Benchmark for Ag4GeO4 (P-1)

Volume. Calculations give 14.55 Å³/atom with r2SCAN. In the lab it is 14.52 Å³/atom (diffraction).